Within DFT-r2SCAN, Al2CuNi9 (P4/mmm, no. 123) is found to have a width of hyperbolic range of 0.00 eV and a mean interband ε2 from 800 to 2500 nm of 53. hexagonal GaPtMn was studied in DFT-r2SCAN, where its net moment equals 1.36 μB/atom. As measured, it has a saturation moment per atom of 1.05 μB (Ni2In type, powder, magnetometry). Zr4PTe4 (C2/m) was studied in r2SCAN+rVV10, where its mean interband ε2 from 800 to 2500 nm equals 9.1. Within DFT-r2SCAN, IrCo2Zr6 (Immm, no. 71) is found to have a reflectance (450 nm) of 56 %, a reflectance (550 nm) of 58 %, a reflectance (633 nm) of 58 % and a reflectance (650 nm) of 58 %. Within r2SCAN+rVV10, Bi4Au4Ba3 (Immm, no. 71) is found to have an absorption of a small sphere in water (400 to 700 nm) of 18 μm²/μm³ and an absorption of a small sphere in water (700 to 1350 nm) of 5.0 μm²/μm³. CrThB4 (Pbam, no. 55) was studied in DFT-r2SCAN, where its volume equals 10.8 Å³/atom. In experiments on it, the volume is 10.76 Å³/atom (diffraction). In2CuMg2 (Ibam, no. 72) was studied in DFT-r2SCAN, where its interband ε2 (3 eV) equals 5.7 and its interband ε2 (5 eV) equals 2.0. Within r2SCAN+U, melilite-type MnSr2Ge2O7 is found to have a net moment of 0.00 μB/atom. Within DFT-r2SCAN, AlTi4MgN2 (P-6m2, no. 187) is found to have an electrons per atom (filled shells, Ti 3d) of 2.8, a band centre from the Fermi level (filled shells, Ti 3d) of -2.29 eV, an electrons per atom (filled shells, Al 3p) of 2.4, a band centre from the Fermi level (filled shells, Al 3p) of -2.92 eV, an electrons per atom (filled shells, N 2p) of 4.1 and a band centre from the Fermi level (filled shells, N 2p) of -5.55 eV. Within DFT-r2SCAN, Al20Ti2Pr (Fd-3m, no. 227) is found to have an absorption of a small sphere in water (400 to 700 nm) of 10 μm²/μm³ and an absorption of a small sphere in water (700 to 1350 nm) of 2.1 μm²/μm³. Sc3PtNa4O8 (C2/m, no. 12) was studied in DFT-r2SCAN, where its energy above hull equals 69 meV/atom, its cohesive energy equals 5.36 eV/atom, its density equals 4.90 g/cm³, its formation energy with spin-orbit coupling equals -2.560 eV/atom and its cohesive energy with spin-orbit coupling equals 5.32 eV/atom. GaCuNiMn (F-43m, no. 216) was studied in DFT-r2SCAN, where its interband ε2 (0.5 eV) equals 24, its interband ε2 (0.75 eV) equals 17, its interband ε2 (1 eV) equals 8.6, its interband ε2 (1.25 eV) equals 16, its interband ε2 (1.5 eV) equals 11 and its interband ε2 (2 eV) equals 11. Within r2SCAN+rVV10, Cs4RbI5 (I4/mmm) is found to have a nearest neighbours (Rb–I) of 3.69 Å and a nearest neighbours (Cs–I) of 3.77 Å. Within r2SCAN+U, Ca2CrTaO6 (P21/c) is found to have a mean electron mass of 0.93 m_e. Within DFT-r2SCAN, Ir2BaP2 (I4/mmm, no. 139) is found to have a mean Bader basin volume (Ba) of 25.6 Å³, a mean Bader basin volume (Ir) of 18.7 Å³ and a mean Bader basin volume (P) of 18.4 Å³. Within DFT-r2SCAN, AgBa6As (P-31c, no. 163) is found to have a volume of 55.7 Å³/atom. Within r2SCAN+rVV10 shifted to the HSE06 gap, C18H10Cl2N2O (P-1, no. 2) is found to have a refractive index at long wavelengths of 1.81, an electronic permittivity of 3.27, a refractive index at 589 nm of 1.86, a birefringence at long wavelengths of 0.225, a birefringence at 589 nm of 0.244 and a Abbe number of 20. ReNiF6 (P-1, no. 2) was studied in r2SCAN+U+rVV10 shifted to the HSE06 gap, where its onset of direct absorption at 1 per μm equals 4.24 eV, its calculated onset above band gap equals 0.36 eV, its onset of direct absorption at 10 per μm equals 4.56 eV, its direct absorption at 589 nm equals 0.00 per μm and its efficiency of an ideal solar cell 0.5 μm thick by direct absorption equals 0.0 %. Within DFT-r2SCAN, LaRuGa5 (P4/mmm) is found to have an electrons per atom (filled shells, Ga 4s) of 1.1, a band centre from the Fermi level (filled shells, Ga 4s) of -6.07 eV, an electrons per atom (filled shells, Ga 4p) of 1.8 and a band centre from the Fermi level (filled shells, Ga 4p) of -3.09 eV. C12H15ClN2OS (P-1) was studied in r2SCAN+rVV10, where its calculated least direct gap equals 4.08 eV. Sn2TlCs2Br7 (I4/mmm, no. 139) was studied in r2SCAN+rVV10 shifted to the HSE06 gap, where its calculated onset above band gap equals 0.00 eV, its onset of direct absorption at 10 per μm equals 2.07 eV, its direct absorption at 589 nm equals 11 per μm and its efficiency of an ideal solar cell 0.5 μm thick by direct absorption equals 32.7 %. Al2IrCr2B2 (Cmmm, no. 65) was studied in DFT-r2SCAN, where its sizes of spin moments (with spin-orbit coupling, Cr) equals 0.40 μB and its net spin moment (with spin-orbit coupling) equals 0.77 μB per formula unit. Ba4Re2O9(BO3) (Cm) was studied in DFT-r2SCAN, where its electrons per atom (filled shells, O 2p) equals 4.9 and its band centre from the valence band top (filled shells, O 2p) equals -4.52 eV. Within r2SCAN+rVV10, PaAgCaS4 (Imma, no. 74) is found to have a volume of 25.3 Å³/atom.